1. F6SnSr [Fm-3m]: WC theoretical widest gap near the Fermi level 5.657 eV, theoretical gap between filled and empty levels 5.657 eV
2. wolframite-type indium orthovanadate [P2/c], substitutional Ge on the In site (Ge_In), 1 out of 4: PBE0 theoretical widest gap near the Fermi level 3.485 eV, theoretical gap between filled and empty levels 3.485 eV, net spin moment of the cell 1 μB, largest spin moment on one atom 0.833 μB
3. Sr3SSe2 [P-3m1], neutral S interstitial, 24-atom cell: DSH theoretical widest gap near the Fermi level 3.977 eV, theoretical gap between filled and empty levels 3.977 eV
4. scheelite-type YVO4 [I41/a], Zn substituting for V, 1 in 4: DFT (PBEsol) theoretical widest gap near the Fermi level 2.211 eV, theoretical gap between filled and empty levels 0.000 eV [experiment: undoped YVO4 (zircon, I41/amd): band gap = 3.8 eV (single crystal, optical absorption and reflectance)]
5. F6InLiRb2 [Fm-3m], substitutional Tl on the Rb site (Tl_Rb), 1 out of 8: hybrid DFT (HSE06) theoretical widest gap near the Fermi level 6.372 eV, theoretical gap between filled and empty levels 6.372 eV
6. KGaSb4 [Pnma]: r²SCAN0 theoretical widest gap near the Fermi level 1.576 eV, theoretical gap between filled and empty levels 1.576 eV
7. SrPb2Ti3O9 [Pm]: DFT (PBEsol) theoretical widest gap near the Fermi level 1.899 eV, theoretical gap between filled and empty levels 1.899 eV
8. AlLa3NiS7 [P63], substitutional Au on the Ni site (Au_Ni), 1 out of 4: hybrid DFT (HSE06) (remark: not the ground state) theoretical widest gap near the Fermi level 1.433 eV, theoretical gap between filled and empty levels 0.503 eV, net spin moment of the cell 5 μB, largest spin moment on one atom 1.514 μB
9. Al2AsSb [P3m1]: hybrid DFT (HSE06) theoretical widest gap near the Fermi level 1.173 eV, theoretical gap between filled and empty levels 1.173 eV
10. TlSe-type GaInTe2: hybrid DFT (HSE06) theoretical widest gap near the Fermi level 0.222 eV, theoretical gap between filled and empty levels 0.222 eV
11. YInO3 [P63cm], Sr substituting for Y (site 2 of 2), 1 in 6: TASK theoretical widest gap near the Fermi level 3.453 eV, theoretical gap between filled and empty levels 0.000 eV [experiment: undoped YInO3 (P63cm): band gap = 3.8 eV (powder, diffuse reflectance edge)]
12. chalcopyrite zinc tin diarsenide, substitutional Sc on the Zn site (Sc_Zn), 10% Sc doping: hybrid DFT (HSE06) (remark: doubtful: the k-mesh, or the interpolation on it, may be too coarse) theoretical widest gap near the Fermi level 0.806 eV, theoretical gap between filled and empty levels 0.000 eV [experiment: undoped ZnSnAs2 (I-42d): band gap = 0.7 eV (polycrystal, thermal gap from Arrhenius slope of high-temperature conductivity)]
13. HgMgS2 [R-3m], neutral Mg-on-Hg antisite (Mg_Hg), supercell of 28 atoms: DD-r²SCANH theoretical widest gap near the Fermi level 2.828 eV, theoretical gap between filled and empty levels 2.828 eV
14. scandium sesquiselenide [C2/c], neutral Se monovacancy (V_Se) (site 2 of 2), supercell of 30 atoms: DD-r²SCANH (remark: doubtful: the moment doesn't fit the electron count, so bands are partly filled on this k-mesh) theoretical widest gap near the Fermi level 0.886 eV, theoretical gap between filled and empty levels 0.000 eV, net spin moment of the cell 1 μB, largest spin moment on one atom 0.112 μB [experiment: undoped Sc2Se3 (Fddd): band gap = 2.13 eV]
15. In3SSe2 [C2/m]: RS-DDH theoretical widest gap near the Fermi level 1.693 eV, theoretical gap between filled and empty levels 1.693 eV
16. disodium tetraselenide [I-42d], substitutional S on the Se site (S_Se) (4-fold site), 1 out of 32: vdW-DF-cx theoretical widest gap near the Fermi level 1.217 eV, theoretical gap between filled and empty levels 1.217 eV
17. BC3K2N3 [Fdd2], substitutional Se on the N site (Se_N) (4-fold site), 1 out of 12: DD-r²SCANH theoretical widest gap near the Fermi level 4.082 eV, theoretical gap between filled and empty levels 4.082 eV, net spin moment of the cell 1 μB, largest spin moment on one atom 0.439 μB
18. delafossite AgAlO2 [R-3m]: PBE0 theoretical widest gap near the Fermi level 3.583 eV, theoretical gap between filled and empty levels 3.583 eV [experiment: band gap = 3.2 eV (3-layer polytype, powder, diffuse reflectance)]
19. PtBr2I2 [P-1]: HSE06+D3(BJ) theoretical widest gap near the Fermi level 1.758 eV, theoretical gap between filled and empty levels 1.758 eV
20. CdSeTeZn [P1]: hybrid DFT (HSE06) theoretical widest gap near the Fermi level 1.446 eV, theoretical gap between filled and empty levels 1.446 eV
21. CaSnO3 [R-3], Ga substituting for Sn, 12.5% Ga: hybrid DFT (HSE06) theoretical widest gap near the Fermi level 4.264 eV, theoretical gap between filled and empty levels 0.317 eV, net spin moment of the cell 1 μB, largest spin moment on one atom 0.144 μB [experiment: undoped CaSnO3 (R-3): band gap = 4.4 eV (powder, optical absorption)]
22. BaSc2Te4 [Cmcm], substitutional Cd on the Sc site (Cd_Sc), 1 out of 8: hybrid DFT (HSE06) theoretical widest gap near the Fermi level 0.908 eV, theoretical gap between filled and empty levels 0.000 eV
23. BeZnTe2 [Pmc21], neutral Te vacancy (site 1 of 2), 32-atom cell: DD-RSH-CAM theoretical widest gap near the Fermi level 2.486 eV, theoretical gap between filled and empty levels 2.486 eV
24. AlO6Sc3 [C2/m], neutral Al-on-Sc antisite (Al_Sc) (6-fold site), supercell of 40 atoms: HISS theoretical widest gap near the Fermi level 5.862 eV, theoretical gap between filled and empty levels 5.862 eV
25. F6LiScTl2 [Fm-3m]: r²SCAN+rVV10 theoretical widest gap near the Fermi level 4.778 eV, theoretical gap between filled and empty levels 4.778 eV
26. cubic barium metastannate [Pm-3m]: hybrid DFT (HSE06) theoretical widest gap near the Fermi level 2.511 eV, theoretical gap between filled and empty levels 2.511 eV [experiment: band gap = 3.0 eV]
27. Al5Ga2N7 [Imm2]: HISS theoretical widest gap near the Fermi level 5.069 eV, theoretical gap between filled and empty levels 5.069 eV
28. S3Se2TeZn6 [Cm], neutral Zn monovacancy (V_Zn) (next to 1 S, 1 Se and 2 Te), supercell of 36 atoms: r²SCAN0+SOC theoretical widest gap near the Fermi level 2.146 eV, theoretical gap between filled and empty levels 2.146 eV
29. wurtzite MgSe [P63mc], Rh substituting for Mg, 1 in 24: r²SCANh theoretical widest gap near the Fermi level 2.258 eV, theoretical gap between filled and empty levels 2.258 eV, net spin moment of the cell 3 μB, largest spin moment on one atom 1.942 μB [experiment: undoped MgSe (zinc blende, F-43m): band gap = 4.05 eV (300 K)]
30. AsGa6P4Sb [Pm], neutral Sb-on-Ga antisite (Sb_Ga) (site 4 of 6), supercell of 24 atoms: hybrid DFT (HSE06) theoretical widest gap near the Fermi level 0.369 eV, theoretical gap between filled and empty levels 0.369 eV
31. AgAl2LiSe4 [I-42m], substitutional Cd on the Ag site (Cd_Ag), 1 out of 5: hybrid DFT (HSE06) theoretical widest gap near the Fermi level 2.379 eV, theoretical gap between filled and empty levels 0.000 eV
32. C2NH8Br [P21/m]: HSE06+D3 theoretical widest gap near the Fermi level 6.239 eV, theoretical gap between filled and empty levels 6.239 eV